Relaxed structures from a DFT study of interstitial Mn in AlN (P63mc)

They can include metastable forms and reference structures, such as a clean host or a free molecule. Learned potentials proposed many of the starting structures, and made any amorphous part.

A periodic cell (Al32MnN32, charge +3, atomic moments summing to 1.9 μB), relaxed in r2SCAN with forces of up to 0.17 eV/Å left:
65
Lattice="7.7677 2.6908 -4.9791 -1.5535 8.0724 -4.9791 7.7677 2.6908 4.9791" pbc="T T T"
N 4.72 9.909 -7.999
N 7.689 9.865 -8.024
Al 6.191 8.756 -7.578
N 4.65 6.296 -5.579
N 3.135 8.955 -5.597
N 6.238 9.038 -5.627
N 7.752 6.292 -5.54
N 9.321 8.956 -5.538
N 10.849 11.658 -5.536
Al 7.669 4.511 -5.032
Al 3.092 7.175 -4.969
Al 6.196 7.174 -4.971
Al 9.331 7.164 -4.965
Al 10.875 9.854 -4.971
Al 12.404 12.557 -4.975
Al 4.628 9.835 -4.929
Al 7.838 9.795 -4.833
Al 9.428 3.651 -3.255
N 10.97 4.535 -3.16
N 1.491 4.501 -3.069
N 4.536 4.542 -3.137
N 9.313 7.149 -3.074
N 12.428 7.149 -3.096
N 3.054 7.202 -3.073
N 6.2 7.17 -3.081
N 13.962 9.743 -3.117
N 4.668 9.852 -3.06
N 10.877 9.856 -3.077
N 7.722 4.429 -3.049
N 7.768 9.845 -2.969
Al 6.006 3.686 -2.599
Al -0.007 3.572 -2.452
Al 3.037 3.605 -2.517
Al 4.606 6.314 -2.505
Al 7.763 6.28 -2.463
Al 10.868 6.274 -2.491
Al 6.195 8.945 -2.453
Al 9.345 8.937 -2.46
Al 12.399 8.924 -2.492
Al 3.107 8.97 -2.463
Al 10.871 11.64 -2.495
Al 1.541 6.281 -2.446
Mn 7.942 2.794 -1.682
N 3.122 3.613 -0.633
N 6.28 3.567 -0.646
N 4.646 6.264 -0.616
N 7.753 6.274 -0.577
N 10.83 6.25 -0.598
N 13.928 6.27 -0.564
N 6.174 8.942 -0.553
N 9.318 8.954 -0.566
N 9.21 3.519 -0.506
N 1.56 0.903 -0.392
Al 3.222 1.86 -0.084
Al 7.744 9.774 -0.052
Al 4.652 4.499 -0.01
Al 10.837 4.467 -0.009
Al 6.184 7.131 -0.031
Al 9.301 7.168 0.014
Al 12.358 7.19 -0.043
Al 7.742 4.57 0.14
N 10.85 4.474 1.919
N 7.765 4.461 2.005
Al 6.184 3.562 2.516
Al 9.325 3.571 2.557

A periodic cell (Al32MnN32, charge -2, atomic moments summing to 1 μB), relaxed in r2SCAN with forces of up to 0.30 eV/Å left:
65
Lattice="7.7677 2.6908 -4.9791 -1.5535 8.0724 -4.9791 7.7677 2.6908 4.9791" pbc="T T T"
Mn 6.351 10.687 -8.361
N 4.527 9.799 -7.974
N 7.947 9.758 -8.035
Al 6.169 8.826 -7.357
N 7.765 6.22 -5.572
N 4.628 6.296 -5.573
N 10.925 11.693 -5.572
N 6.216 8.908 -5.492
N 3.079 8.957 -5.54
N 9.356 8.95 -5.548
Al 7.717 4.325 -4.958
Al 6.221 7.108 -4.961
Al 9.301 7.145 -4.979
Al 3.079 7.18 -4.961
Al 4.647 9.857 -5.02
Al 7.782 9.858 -5.021
Al 10.892 9.9 -4.979
Al 12.542 12.681 -4.957
N 1.576 4.444 -3.069
N 4.644 4.495 -3.092
N 10.929 4.533 -3.077
N 3.152 7.177 -3.068
N 6.212 7.176 -3.095
N 9.317 7.203 -3.086
N 12.371 7.209 -3.125
N 13.967 9.796 -3.078
N 4.657 9.881 -3.135
N 7.767 9.867 -3.123
N 10.849 9.857 -3.086
N 7.758 4.636 -2.995
Al 6.202 8.972 -2.566
Al 3.119 3.562 -2.49
Al 1.63 6.234 -2.464
Al 4.689 6.281 -2.49
Al 7.766 6.335 -2.46
Al 10.861 6.31 -2.489
Al 3.143 8.983 -2.486
Al 9.303 8.98 -2.502
Al 12.394 8.966 -2.489
Al 10.826 11.634 -2.461
Al 6.179 3.608 -2.446
Al 9.423 3.701 -2.377
N 13.851 6.355 -0.765
N 1.61 0.938 -0.716
N 6.207 8.901 -0.716
N 3.103 3.588 -0.598
N 6.183 3.606 -0.553
N 4.659 6.282 -0.598
N 7.764 6.309 -0.561
N 10.843 6.299 -0.594
N 9.31 8.976 -0.608
N 9.376 3.617 -0.513
Al 7.715 9.897 -0.052
Al 3.087 1.793 -0.004
Al 4.628 4.504 -0.008
Al 7.769 4.502 -0.041
Al 10.938 4.513 0.018
Al 6.205 7.194 -0.005
Al 9.304 7.198 0.018
Al 12.4 7.192 -0.027
N 7.754 4.482 1.844
N 10.874 4.487 1.884
Al 6.171 3.613 2.388
Al 9.313 3.597 2.413
Al 7.774 6.242 2.493

A periodic cell (Al32MnN32, atomic moments summing to 2.7 μB), relaxed in r2SCAN with forces of up to 0.17 eV/Å left:
65
Lattice="7.7677 2.6908 -4.9791 -1.5535 8.0724 -4.9791 7.7677 2.6908 4.9791" pbc="T T T"
Mn 6.224 10.76 -8.751
N 4.553 9.811 -8.003
N 7.878 9.804 -8
Al 3.066 8.941 -7.42
Al 6.215 8.903 -7.396
N 7.773 6.336 -5.581
N 10.829 11.63 -5.581
N 4.676 6.281 -5.545
N 3.097 8.957 -5.522
N 6.211 8.971 -5.522
N 9.337 8.962 -5.53
Al 4.659 4.488 -4.954
Al 7.766 4.587 -5.018
Al 9.333 7.181 -4.952
Al 4.65 9.868 -4.959
Al 7.777 9.863 -4.964
Al 10.877 9.857 -4.952
Al 12.341 12.51 -5.018
Al 3.128 7.166 -4.95
Al 6.215 7.183 -4.943
N 1.576 4.467 -3.06
N 4.643 4.497 -3.054
N 10.892 4.502 -3.058
N 3.135 7.168 -3.06
N 6.214 7.193 -3.056
N 9.332 7.185 -3.06
N 12.42 7.182 -3.055
N 13.977 9.845 -3.058
N 4.657 9.871 -3.058
N 7.772 9.866 -3.058
N 10.874 9.855 -3.06
N 7.763 4.608 -3.024
Al 0.01 3.597 -2.495
Al 3.112 3.574 -2.461
Al 4.676 6.283 -2.461
Al 10.879 6.286 -2.463
Al 3.105 8.959 -2.495
Al 6.213 8.978 -2.481
Al 9.333 8.964 -2.49
Al 12.425 8.965 -2.463
Al 6.159 3.621 -2.417
Al 9.38 3.623 -2.417
Al 1.608 6.249 -2.446
Al 7.773 6.331 -2.441
N 1.569 0.908 -0.588
N 3.112 3.587 -0.564
N 4.665 6.278 -0.564
N 10.882 6.266 -0.566
N 13.965 6.29 -0.588
N 9.376 8.94 -0.598
N 6.214 8.953 -0.588
N 6.203 3.596 -0.542
N 9.319 3.593 -0.543
N 7.775 6.296 -0.543
Al 3.105 1.797 0.028
Al 4.651 4.492 0.036
Al 7.762 4.496 0.02
Al 10.87 4.483 0.036
Al 6.212 7.179 0.027
Al 9.342 7.165 0.03
Al 7.858 9.816 -0.044
N 7.764 4.488 1.921
N 10.862 4.479 1.923
Al 6.207 3.594 2.497
Al 9.315 3.587 2.498

A periodic cell (Al32MnN32, charge -2, atomic moments summing to 1 μB), relaxed in r2SCAN with forces of up to 0.29 eV/Å left:
65
Lattice="7.7677 2.6908 -4.9791 -1.5535 8.0724 -4.9791 7.7677 2.6908 4.9791" pbc="T T T"
N 7.735 9.893 -8.056
N 4.665 9.845 -8.032
Al 6.21 8.962 -7.455
Al 3.096 8.95 -7.449
N 4.699 6.337 -5.679
N 3.088 8.928 -5.556
N 6.194 8.987 -5.563
N 7.722 6.284 -5.525
N 9.274 9.005 -5.515
N 10.854 11.708 -5.524
Al 6.177 7.193 -4.969
Al 9.29 7.184 -5.004
Al 4.625 9.853 -4.963
Al 7.718 9.903 -4.971
Al 10.859 9.901 -5.004
Al 7.723 4.507 -4.946
Al 3.04 7.032 -4.941
Al 12.394 12.597 -4.946
Mn 3.226 5.32 -3.367
N 7.797 4.504 -3.053
N 10.855 4.501 -3.08
N 6.251 7.241 -3.063
N 9.3 7.206 -3.119
N 12.409 7.194 -3.107
N 4.639 9.911 -3.07
N 7.694 9.917 -3.109
N 10.844 9.881 -3.119
N 13.963 9.887 -3.08
N 1.4 4.437 -2.977
N 4.829 4.403 -3.043
N 3.08 7.342 -2.976
Al 9.262 9.011 -2.575
Al 9.333 3.607 -2.475
Al 7.786 6.31 -2.47
Al 10.846 6.298 -2.55
Al 6.184 9.018 -2.475
Al 12.403 8.996 -2.55
Al 3.041 3.46 -2.361
Al -0.068 3.579 -2.445
Al 6.274 3.562 -2.448
Al 1.501 6.316 -2.429
Al 4.746 6.409 -2.362
Al 3.088 9.043 -2.445
N 10.851 6.226 -0.701
N 9.174 9.061 -0.748
N 1.503 0.931 -0.58
N 6.231 3.586 -0.554
N 9.302 3.608 -0.584
N 7.801 6.327 -0.577
N 13.954 6.302 -0.592
N 6.166 9.007 -0.58
N 3.093 3.542 -0.497
N 4.699 6.325 -0.498
Al 3.096 1.741 0.033
Al 4.658 4.494 -0.026
Al 7.768 4.534 0.016
Al 10.848 4.52 0.01
Al 6.26 7.222 0.033
Al 12.359 7.223 -0.037
Al 9.419 7.316 0.038
Al 7.723 9.9 -0.012
N 10.843 4.432 1.917
N 7.725 4.492 1.909
Al 6.178 3.617 2.493
Al 9.271 3.601 2.504

A periodic cell (Al78MnN78, charge -2, atomic moments summing to 1.3 μB), relaxed in r2SCAN:
157
Lattice="10.8748 2.6908 4.9791 6.2141 5.3816 -9.9581 -1.5535 8.0724 9.9581" pbc="T T T"
Al 7.771 6.308 -7.505
N 4.666 6.279 -5.605
N 7.76 6.317 -5.627
N 10.847 6.275 -5.559
Al 4.657 4.476 -5.042
Al 6.208 7.168 -4.979
Al 9.305 7.173 -4.954
Al 12.415 7.208 -5.041
N 7.96 4.541 -3.307
N 4.668 4.464 -3.194
N 6.217 7.163 -3.08
N 9.309 7.18 -3.063
N 12.416 7.196 -3.119
N 15.542 7.179 -3.091
N 7.762 9.894 -3.05
N 10.872 9.898 -3.098
N 13.983 9.866 -3.107
Al 6.489 3.472 -2.939
Al 3.121 3.516 -2.513
Al 4.695 6.203 -2.457
Al 7.757 6.228 -2.496
Al 10.875 6.287 -2.51
Al 13.962 6.297 -2.535
Al 6.222 8.958 -2.489
Al 9.331 8.982 -2.511
Al 12.42 8.987 -2.52
Al 15.533 8.979 -2.52
Mn 5.151 3.625 -1.367
N 1.568 0.921 -0.594
N 7.77 6.278 -0.595
N 10.88 6.278 -0.603
N 13.972 6.278 -0.649
N 6.22 8.964 -0.592
N 9.339 8.969 -0.608
N 12.439 8.966 -0.607
N 13.989 11.644 -0.582
N 4.673 11.668 -0.59
N 7.768 11.661 -0.588
N 10.887 11.658 -0.594
N 3.063 3.657 -0.508
N 4.627 6.338 -0.536
Al 3.134 1.84 0.015
Al 7.691 4.474 0.016
Al 10.853 4.486 -0.005
Al 3.079 7.22 0.005
Al 6.217 7.164 0.004
Al 9.323 7.172 -0.015
Al 12.437 7.171 -0.009
Al 13.995 9.847 0.006
Al 4.67 9.87 -0.018
Al 7.785 9.864 -0.042
Al 10.889 9.867 -0.017
Al 6.231 12.578 -0.019
Al 9.332 12.559 -0.014
N 6.08 3.666 0.336
Al 4.487 4.682 0.376
N 7.794 9.859 1.846
N -0.003 1.813 1.884
N 3.111 1.825 1.92
N 1.506 4.506 1.935
N 10.879 4.484 1.895
N 3.082 7.212 1.9
N 6.211 7.165 1.901
N 9.333 7.194 1.888
N 12.439 7.164 1.895
N 14.01 9.837 1.911
N 4.672 9.869 1.882
N 10.897 9.864 1.887
N 9.333 12.539 1.886
N 12.453 12.534 1.899
N 15.539 12.55 1.908
N 6.229 12.571 1.884
N 7.856 4.542 1.977
N 4.503 4.607 2.201
Al 6.197 3.602 2.287
Al 3.084 8.996 2.448
Al 6.253 8.963 2.426
Al 7.795 11.643 2.429
Al 4.673 11.67 2.448
Al 9.332 3.597 2.506
Al 1.552 6.298 2.518
Al 7.786 6.294 2.511
Al 10.877 6.279 2.479
Al 9.342 8.975 2.472
Al 12.446 8.953 2.488
Al 13.994 11.635 2.485
Al 10.887 11.66 2.475
Al 9.317 14.334 2.495
Al 12.44 14.33 2.506
Al 3.028 3.594 2.59
Al 4.631 6.386 2.609
N 6.205 3.607 4.335
N 3.074 8.984 4.314
N 6.278 8.956 4.291
N 7.814 11.637 4.306
N 4.695 11.658 4.344
N -0.011 3.593 4.408
N 9.339 3.587 4.404
N 1.556 6.301 4.419
N 7.767 6.303 4.408
N 10.859 6.293 4.384
N 9.336 8.973 4.376
N 12.416 8.991 4.391
N 10.88 11.668 4.377
N 13.978 11.688 4.383
N 12.443 14.36 4.403
N 3.064 3.587 4.468
N 4.651 6.364 4.478
Al 4.688 9.804 4.799
Al 6.29 12.589 4.817
Al 4.661 4.511 4.929
Al 7.751 4.485 4.93
Al 1.529 9.866 4.932
Al 7.78 9.869 4.949
Al 1.534 4.507 5.019
Al 10.881 4.501 4.967
Al 6.232 7.211 5.012
Al 9.315 7.184 4.984
Al 12.39 7.202 5.004
Al 10.871 9.88 4.975
Al 9.323 12.56 4.965
Al 12.421 12.576 4.962
Al 13.99 15.255 4.972
Al 3.092 7.246 5.056
N 4.783 9.71 6.602
N 1.48 9.829 6.787
N 12.415 12.574 6.848
N -0.013 7.169 6.882
N 6.247 7.172 6.903
N 9.316 7.181 6.886
N 3.102 7.274 6.934
N 7.794 9.87 6.856
N 10.877 9.87 6.875
N 9.347 12.562 6.862
Al 1.576 6.33 7.476
Al 4.647 6.326 7.454
Al 7.771 6.265 7.471
Al 10.853 6.286 7.488
Al -0.002 8.965 7.454
Al 6.231 8.972 7.466
Al 9.325 8.974 7.471
Al 3.169 9.27 7.533
Al 7.795 11.666 7.451
Al 10.874 11.664 7.451
N 10.844 11.655 9.335
N 3.096 8.954 9.439
N 6.22 8.967 9.374
N 9.314 8.973 9.372
N 7.737 11.671 9.354
Al 6.219 7.177 9.955
Al 9.311 7.178 9.967
Al 4.661 9.899 9.999
Al 7.751 9.881 9.962
Al 10.864 9.879 9.965
N 7.773 9.866 11.865
N 4.671 9.76 11.952
Al 9.322 8.966 12.446

A periodic cell (Al78MnN78, charge -2, atomic moments summing to 1 μB), relaxed in r2SCAN:
157
Lattice="10.8748 2.6908 4.9791 6.2141 5.3816 -9.9581 -1.5535 8.0724 9.9581" pbc="T T T"
Al 7.761 6.267 -7.451
N 4.736 6.314 -5.685
N 7.783 6.272 -5.556
N 10.878 6.27 -5.577
Al 4.613 4.511 -5.015
Al 7.759 4.48 -4.962
Al 6.213 7.17 -4.983
Al 9.33 7.173 -4.979
Al 12.428 7.174 -5.009
N 10.846 9.882 -3.152
N 7.829 4.473 -3.066
N 6.29 7.221 -3.074
N 9.351 7.178 -3.08
N 12.436 7.175 -3.137
N 15.545 7.166 -3.12
N 7.78 9.88 -3.085
N 13.987 9.857 -3.136
N 4.835 4.394 -3.024
Al 12.406 8.98 -2.579
Al 6.291 3.547 -2.461
Al 7.803 6.274 -2.485
Al 10.912 6.293 -2.47
Al 13.981 6.263 -2.545
Al 6.227 8.997 -2.486
Al 9.331 8.973 -2.498
Al 15.547 8.971 -2.543
Al 3.056 3.43 -2.357
Al 4.777 6.399 -2.359
N 12.314 9.031 -0.76
N 13.988 6.192 -0.709
N 1.555 0.882 -0.592
N 6.255 3.566 -0.555
N 7.794 6.281 -0.58
N 10.923 6.3 -0.581
N 6.22 8.982 -0.58
N 9.3 8.974 -0.596
N 13.981 11.602 -0.58
N 4.669 11.66 -0.598
N 7.769 11.664 -0.59
N 10.864 11.672 -0.597
N 3.101 3.535 -0.485
N 4.71 6.309 -0.487
Al 3.107 1.751 0.043
Al 4.675 4.477 -0.025
Al 7.794 4.486 0.007
Al 10.904 4.511 0.007
Al 3.107 7.193 -0.012
Al 6.261 7.198 0.041
Al 9.365 7.178 0.002
Al 12.552 7.286 0.034
Al 13.943 9.701 0.035
Al 4.664 9.872 0.012
Al 7.77 9.871 0.006
Al 10.864 9.87 -0.025
Al 12.447 12.519 0.003
Al 6.214 12.551 0.003
Al 9.326 12.554 0.001
Mn 14.114 7.994 1.612
N 0.026 1.791 1.869
N 3.107 1.766 1.926
N 1.543 4.483 1.901
N 4.657 4.483 1.893
N 7.766 4.485 1.905
N 10.857 4.456 1.906
N 3.102 7.182 1.899
N 6.222 7.19 1.925
N 9.289 7.168 1.902
N 4.668 9.868 1.907
N 7.767 9.868 1.908
N 10.849 9.874 1.888
N 6.218 12.55 1.901
N 9.319 12.552 1.9
N 12.417 12.583 1.902
N 15.551 12.583 1.902
N 12.307 7.102 2.001
N 13.985 10.003 2.002
Al 3.099 3.58 2.464
Al 6.206 3.588 2.468
Al 9.314 3.576 2.481
Al 1.554 6.276 2.48
Al 4.656 6.284 2.463
Al 7.76 6.279 2.495
Al 10.83 6.253 2.514
Al 3.106 8.973 2.487
Al 6.217 8.979 2.509
Al 9.323 8.957 2.492
Al 4.656 11.662 2.496
Al 7.77 11.658 2.5
Al 10.881 11.656 2.484
Al 13.987 11.708 2.511
Al 9.323 14.338 2.494
Al 12.423 14.356 2.481
Al 12.383 8.993 2.554
N 0.011 3.589 4.389
N 3.102 3.579 4.365
N 6.21 3.588 4.362
N 9.322 3.578 4.374
N 1.56 6.275 4.384
N 4.663 6.285 4.364
N 7.761 6.279 4.384
N 10.838 6.263 4.419
N 3.118 8.959 4.389
N 6.216 8.971 4.403
N 9.315 8.964 4.399
N 4.665 11.659 4.381
N 7.771 11.658 4.398
N 10.866 11.657 4.384
N 13.987 11.695 4.415
N 12.428 14.35 4.373
N 12.403 8.984 4.455
Al 4.648 4.491 4.932
Al 7.768 4.482 4.948
Al 1.557 4.482 4.972
Al 10.878 4.476 4.97
Al 3.113 7.173 4.972
Al 6.212 7.17 4.978
Al 9.306 7.169 4.997
Al 12.408 7.168 4.97
Al 1.559 9.867 4.97
Al 4.657 9.877 4.99
Al 7.767 9.866 4.99
Al 10.858 9.872 5.007
Al 9.323 12.558 4.988
Al 12.423 12.554 4.968
Al 13.985 15.24 4.958
N 12.428 12.532 6.845
N 0.004 7.163 6.876
N 3.12 7.168 6.873
N 6.228 7.15 6.877
N 9.313 7.163 6.893
N 1.555 9.786 6.879
N 4.702 9.824 6.889
N 7.784 9.857 6.89
N 10.863 9.866 6.901
N 9.346 12.562 6.884
Al 7.77 6.236 7.491
Al 1.565 6.283 7.464
Al 4.667 6.264 7.46
Al 10.874 6.265 7.468
Al 6.24 8.936 7.476
Al -0.012 8.95 7.466
Al 3.13 8.957 7.47
Al 9.324 8.951 7.486
Al 7.809 11.655 7.481
Al 10.888 11.661 7.482
N 6.231 8.948 9.374
N 9.322 8.946 9.378
N 3.114 8.963 9.376
N 10.878 11.64 9.376
N 7.795 11.657 9.379
Al 9.307 7.134 9.962
Al 4.676 9.848 9.963
Al 7.779 9.857 9.959
Al 10.876 9.851 9.957
N 4.654 9.863 11.86
N 7.765 9.861 11.857
Al 9.328 8.974 12.441

A periodic cell (Al32MnN32, charge -3, net moment 2 μB), relaxed in HSE06:
65
Lattice="7.7677 2.6908 -4.9791 -1.5535 8.0724 -4.9791 7.7677 2.6908 4.9791" pbc="T T T"
Mn 6.507 10.673 -8.417
N 4.589 9.848 -7.918
Al 6.26 8.822 -7.371
Al 3.088 8.973 -7.439
N 7.893 9.9 -7.144
N 7.776 6.203 -5.568
N 4.594 6.278 -5.573
N 3.052 8.947 -5.55
N 10.923 11.688 -5.559
N 6.135 8.865 -5.461
N 9.487 8.864 -5.435
Al 7.813 9.854 -5.224
Al 4.611 9.855 -5.054
Al 7.758 4.265 -5.04
Al 6.203 7.073 -5.004
Al 3.037 7.174 -4.979
Al 12.648 12.656 -4.978
Al 9.321 7.102 -4.945
Al 10.932 9.898 -4.95
N 6.214 7.093 -3.159
N 4.614 9.901 -3.188
N 7.774 9.857 -3.233
N 1.551 4.493 -3.062
N 4.643 4.501 -3.082
N 10.926 4.53 -3.063
N 3.117 7.176 -3.073
N 9.305 7.161 -3.06
N 12.36 7.206 -3.131
N 13.96 9.77 -3.052
N 10.874 9.884 -3.064
N 7.795 4.547 -2.935
Al 6.185 8.942 -2.778
Al 9.295 8.982 -2.565
Al 3.106 3.583 -2.476
Al 4.679 6.294 -2.483
Al 7.752 6.295 -2.465
Al 10.864 6.31 -2.477
Al 3.151 8.985 -2.472
Al 12.389 8.955 -2.478
Al 6.178 3.604 -2.441
Al 1.623 6.258 -2.352
Al 9.484 3.712 -2.237
N 6.094 8.836 -0.976
N 1.622 0.969 -0.875
N 13.825 6.349 -0.756
N 9.279 8.987 -0.657
N 3.115 3.555 -0.587
N 6.187 3.613 -0.564
N 4.691 6.284 -0.589
N 7.744 6.341 -0.567
N 10.835 6.329 -0.585
N 9.362 3.749 -0.386
Al 7.557 9.874 -0.269
Al 3.053 1.749 -0.019
Al 4.626 4.505 -0.015
Al 7.736 4.55 -0.021
Al 10.971 4.555 0.035
Al 9.278 7.236 0.008
Al 12.39 7.195 -0.016
Al 6.217 7.271 -0.005
N 7.718 4.495 1.847
N 10.927 4.529 1.876
Al 9.33 3.6 2.268
Al 6.155 3.606 2.393
Al 7.771 6.236 2.505

A periodic cell (Al32MnN32, charge +5), relaxed in HSE06:
65
Lattice="7.7677 2.6908 -4.9791 -1.5535 8.0724 -4.9791 7.7677 2.6908 4.9791" pbc="T T T"
N 4.643 9.864 -8.063
N 7.641 9.939 -7.943
Al 6.12 8.815 -7.607
N 6.243 9.136 -5.668
N 4.638 6.298 -5.589
N 3.15 8.948 -5.604
N 10.835 11.642 -5.56
N 7.751 6.283 -5.527
N 9.333 8.927 -5.54
Al 7.655 4.497 -5.066
Al 6.18 7.12 -4.972
Al 9.346 7.13 -4.957
Al 3.085 7.174 -4.964
Al 10.874 9.846 -4.968
Al 12.39 12.543 -4.994
Al 4.622 9.823 -4.916
Al 7.847 9.59 -4.774
Al 9.437 3.662 -3.391
N 10.966 4.535 -3.18
N 1.49 4.51 -3.064
N 4.565 4.527 -3.128
N 9.303 7.137 -3.07
N 12.441 7.148 -3.118
N 3.048 7.187 -3.073
N 6.206 7.172 -3.098
N 4.66 9.846 -3.057
N 10.861 9.837 -3.082
N 13.962 9.777 -3.105
N 7.756 4.353 -2.97
N 7.761 9.851 -2.97
Al 6.019 3.594 -2.632
Al 3.043 3.623 -2.519
Al 4.61 6.304 -2.511
Al 7.757 6.273 -2.458
Al 10.87 6.269 -2.504
Al 12.398 8.93 -2.504
Al 3.09 8.957 -2.483
Al 10.866 11.611 -2.5
Al -0.011 3.605 -2.441
Al 1.535 6.283 -2.444
Al 6.174 8.938 -2.448
Al 9.356 8.921 -2.443
Mn 8.139 2.91 -1.512
N 6.375 3.513 -0.688
N 9.222 3.533 -0.571
N 3.131 3.609 -0.645
N 4.654 6.27 -0.62
N 7.742 6.298 -0.576
N 10.829 6.264 -0.601
N 13.917 6.266 -0.561
N 6.17 8.952 -0.557
N 9.307 8.958 -0.554
N 1.56 0.906 -0.4
Al 3.259 1.868 -0.107
Al 7.733 9.771 -0.085
Al 4.608 4.526 -0.016
Al 6.168 7.162 -0.02
Al 9.298 7.177 0.026
Al 12.363 7.206 -0.034
Al 10.994 4.562 0.073
Al 7.572 4.678 0.202
N 10.84 4.474 1.932
N 7.762 4.464 2.008
Al 6.168 3.548 2.524
Al 9.324 3.577 2.558

A periodic cell (Al32MnN32, charge +5, net moment 2 μB), relaxed in HSE06 with forces of up to 0.21 eV/Å left:
65
Lattice="7.7677 2.6908 -4.9791 -1.5535 8.0724 -4.9791 7.7677 2.6908 4.9791" pbc="T T T"
N 4.703 9.9 -8.019
N 7.655 9.921 -7.957
Al 6.156 8.762 -7.641
N 6.248 9.107 -5.661
N 4.644 6.301 -5.588
N 3.145 8.955 -5.598
N 7.756 6.287 -5.535
N 9.34 8.94 -5.539
N 10.837 11.654 -5.539
Al 7.66 4.507 -5.064
Al 6.19 7.127 -4.968
Al 3.089 7.177 -4.966
Al 9.343 7.152 -4.96
Al 10.885 9.851 -4.969
Al 12.396 12.554 -4.995
Al 4.609 9.813 -4.898
Al 7.878 9.714 -4.804
Al 9.436 3.659 -3.372
N 10.967 4.533 -3.165
N 1.487 4.516 -3.069
N 4.534 4.547 -3.144
N 9.311 7.145 -3.075
N 12.436 7.143 -3.108
N 3.05 7.199 -3.075
N 6.208 7.169 -3.093
N 13.965 9.74 -3.12
N 10.877 9.853 -3.08
N 7.749 4.375 -2.988
N 4.664 9.846 -3.049
N 7.767 9.852 -2.961
Al 5.992 3.655 -2.661
Al -0.003 3.593 -2.45
Al 3.033 3.62 -2.519
Al 4.605 6.316 -2.513
Al 7.771 6.278 -2.461
Al 10.864 6.269 -2.497
Al 6.185 8.935 -2.45
Al 9.364 8.926 -2.457
Al 12.398 8.923 -2.499
Al 3.092 8.96 -2.464
Al 10.872 11.627 -2.493
Al 1.542 6.29 -2.442
Mn 7.944 2.796 -1.582
N 6.351 3.532 -0.679
N 3.132 3.614 -0.641
N 10.821 6.249 -0.601
N 4.654 6.264 -0.626
N 7.75 6.292 -0.581
N 13.92 6.273 -0.556
N 9.314 8.962 -0.561
N 9.177 3.501 -0.45
N 6.171 8.945 -0.547
N 1.558 0.903 -0.384
Al 3.247 1.872 -0.103
Al 7.741 9.768 -0.085
Al 4.619 4.525 -0.007
Al 10.904 4.51 0.046
Al 6.179 7.136 -0.037
Al 9.298 7.179 0.016
Al 12.347 7.2 -0.049
Al 7.695 4.641 0.171
N 10.85 4.477 1.936
N 7.771 4.458 2.015
Al 6.174 3.554 2.519
Al 9.333 3.576 2.564

A periodic cell (Al32MnN32, charge +5, net moment 4 μB), relaxed in HSE06 with forces of up to 0.20 eV/Å left:
65
Lattice="7.7677 2.6908 -4.9791 -1.5535 8.0724 -4.9791 7.7677 2.6908 4.9791" pbc="T T T"
N 4.704 9.903 -8.011
N 7.655 9.915 -7.976
Al 6.158 8.75 -7.646
N 6.243 9.102 -5.659
N 4.648 6.309 -5.574
N 3.138 8.95 -5.602
N 7.754 6.295 -5.525
N 9.326 8.951 -5.516
N 10.842 11.648 -5.533
Al 7.67 4.505 -5.052
Al 3.087 7.179 -4.973
Al 6.201 7.174 -4.976
Al 9.337 7.156 -4.966
Al 10.882 9.85 -4.979
Al 12.396 12.554 -4.992
Al 4.606 9.817 -4.9
Al 7.856 9.789 -4.796
Al 9.459 3.675 -3.311
N 10.991 4.547 -3.173
N 1.479 4.52 -3.056
N 4.522 4.553 -3.141
N 9.313 7.141 -3.062
N 12.44 7.144 -3.104
N 3.043 7.203 -3.061
N 6.204 7.167 -3.084
N 13.963 9.731 -3.118
N 10.875 9.85 -3.064
N 7.743 4.379 -3.009
N 4.675 9.848 -3.046
N 7.77 9.843 -2.944
Al 5.986 3.665 -2.668
Al 3.027 3.607 -2.534
Al 4.607 6.319 -2.518
Al 7.763 6.268 -2.458
Al 10.878 6.275 -2.503
Al 9.343 8.928 -2.455
Al 12.405 8.916 -2.504
Al 3.108 8.975 -2.465
Al 10.864 11.643 -2.509
Al -0.011 3.575 -2.444
Al 1.527 6.294 -2.435
Al 6.197 8.939 -2.439
Mn 7.931 2.788 -1.632
N 6.342 3.534 -0.68
N 3.132 3.617 -0.639
N 4.652 6.255 -0.616
N 7.757 6.27 -0.572
N 10.823 6.253 -0.595
N 9.191 3.506 -0.5
N 13.921 6.273 -0.547
N 6.172 8.937 -0.533
N 9.315 8.958 -0.544
N 1.565 0.909 -0.388
Al 3.231 1.865 -0.108
Al 12.351 7.195 -0.06
Al 7.734 9.785 -0.069
Al 4.658 4.496 -0.022
Al 10.842 4.471 -0.019
Al 6.19 7.125 -0.038
Al 9.295 7.17 0.011
Al 7.749 4.592 0.177
N 10.844 4.476 1.911
N 7.767 4.462 2.029
Al 6.189 3.56 2.526
Al 9.326 3.572 2.56
